{"formula": "Al₇Pt₅", "sg": "Amm2, no. 38", "xc": "HSE06 hybrid DFT", "density of states N(E) averaged over approximately EF ± 0.4 eV [states/eV per atom]": 0.276}
{"formula": "Ni3Pt5Si4", "sg": "I-42m", "case": "I-42m order with 75% unlike pairs", "xc": "r2SCAN meta-GGA", "unit-cell edge length a [Å]": 5.498, "lattice constant c [Å]": 11.33, "ρ [g cm⁻³]": 12.25, "mean nearest-neighbour (NN) spacing [Å]": 2.383}
{"formula": "SnZnCu₂O₄", "sg": "P1̄, no. 2", "case": "P1̄-ordered", "xc": "HSE06 hybrid DFT", "energy relative to the C2/m ordering [meV/atom]": -1.955}
{"formula": "CO₂", "sg": "Pbcn, no. 60", "xc": "r2SCAN+rVV10", "remark": "doubtful", "unit-cell edge length a [Å]": 4.730, "b [Å]": 6.174}
{"formula": "MoW₃Se₆Te₂", "sg": "Pmm2, no. 25", "case": "applied [010]–[001] shear of +6.75%", "xc": "r2SCAN+D3(BJ)", "me* [m₀]": 0.59}
{"formula": "Pt₆NiFe₅", "sg": "Immm, no. 71", "xc": "r2SCAN meta-GGA", "remark": "not the ground state", "calculated energy band gap [eV]": 0.00}
{"formula": "Cu2Sn2Te3", "sg": "P21/c", "xc": "HSE12", "calculated energy band gap [eV]": 0.00}
{"formula": "Zr4Ta2SiC4", "sg": "C2/m", "case": "at 8 GPa", "xc": "DFT (PBEsol)", "average volume per atom [Å³/atom]": 13.7}
{"formula": "NiCo2TiO6", "sg": "R3", "xc": "PET-OMat-S (machine-learned potential)", "remark": "without LO-TO splitting", "highest phonon wavenumber at q = 0 (without LO–TO splitting) [cm^-1]": 657}
{"formula": "RhLa₂CaO₆", "sg": "R3̄, no. 148", "xc": "OFR2", "electron spin polarization in an energy window around EF [%]": -92.34, "maximum atom-resolved spin moment [μB]": 0.605}
{"formula": "ZnAg₄Hf", "sg": "F4̄3m, no. 216", "xc": "WC", "remark": "doubtful: it includes the strain energy of another functional's geometry", "formation enthalpy [eV atom⁻¹]": 0.14}
{"formula": "CoSe", "sg": "I4/m, no. 87", "xc": "r2SCAN meta-GGA", "average volume per atom [Å³/atom]": 15.9, "experimental value": "CoSe (P63/mmc): volume 15.12 Å³/atom (diffraction)"}